Simulation summary

Rb2Mo3As3 [P-6m2], neutral Mo vacancy (site 2 of 2), 32-atom cell / r2SCAN+rVV10 / DOS within ~0.4 eV of E_F 0.429 states/eV per atom
Sn6Sb2TeSe3 [P-1], neutral Sb interstitial, 36-atom cell / r2SCAN / DOS within ~0.4 eV of E_F 0.311 states/eV per atom
Ir3Mo2B5 [Imm2, orthorhombic], V_B (q = 0) center (site 3 of 3), 50-atom cell / PBEsol / DOS within ~0.4 eV of E_F 0.358 states/eV per atom
FeScGe [P4/nmm, tetragonal] / PBEsol / DOS within ~0.4 eV of E_F 0.999 states/eV per atom / spin polarisation in the vicinity of the Fermi level -33.68 % / maximum site-projected spin moment 1.342 μB; vs lab value: FeScGe (P-62m): ordered moment = 0.53 μB (for Fe, at 4 K, by neutron diffraction, on a single crystal)